When CdO4SnZn (Imma) is calculated with PET-OMat-S (machine-learned potential), the bulk modulus is 120 GPa.

We ran PBEsol on HgMg2O6Zn3 (P3m1) and found that its shear modulus (Hill average) is 33.61 GPa, its Young's modulus (Hill average) is 92.51 GPa, its elastic constant C11 is 177.9 GPa, its elastic constant C12 is 99.40 GPa, its elastic constant C13 is 85.98 GPa and its elastic constant C33 is 226.1 GPa.

We ran MACE-MPA-0 (machine-learned potential) on AlC2Nb4Ti (P-6m2) and found that its lowest optical phonon at the zone centre (negative if imaginary) is 54.72 cm⁻¹.

When HgS2Zn (I-42d) is calculated with PBEsol, the energy of formation is -0.5 eV per atom.

When AgV (P4/nmm) (under 16 GPa) is calculated with CHGNet 0.3.0 (machine-learned potential) (remark: doubtful: it relaxed to a cell whose proportions differ from the given one's by over 8%; without LO-TO splitting), the top optical phonon is 242 cm⁻¹.

We ran r²SCAN on BNi2 (I4/mcm) (+2% isotropic strain within the (001) plane) and found that its volume is 9 Å³ per atom. When unstrained BNi2 (I4/mcm) is measured, the volume is 8.82 Å³/atom (diffraction).

When Ga2NiPd (P4/mmm) is calculated with PET-OMat-S (machine-learned potential) (remark: without LO-TO splitting), the top optical phonon is 197 cm⁻¹.

We ran CHGNet 0.3.0 (machine-learned potential) on CaGeO5Zr (C2/c) (-1.6% isotropic strain within the (001) plane) and found that its energy relative to the unstrained cell is 3.713 meV/atom and its mean in-plane stress, positive in tension is -2.715 GPa.

When SeV2 (P4/nmm) is calculated with HSE06+D3(BJ), the volume is 14 Å³ per atom.

When Ga3AlN2As2 (P3m1) is calculated with r²SCAN, the lowest optical phonon at the zone centre (negative if imaginary) is 52.35 cm⁻¹.

When BaCoFeP2 (I-4m2) is calculated with MACE-MPA-0 (machine-learned potential), the shear modulus (Hill average) is 49.18 GPa, the Young's modulus (Hill average) is 125.8 GPa, the elastic constant C11 is 185.5 GPa, the elastic constant C12 is 57.99 GPa, the elastic constant C13 is 71.28 GPa and the elastic constant C33 is 107.8 GPa.

When ScZrW4 (F-43m) is calculated with PET-OMAD-S (machine-learned potential), the volume is 18 Å³ per atom.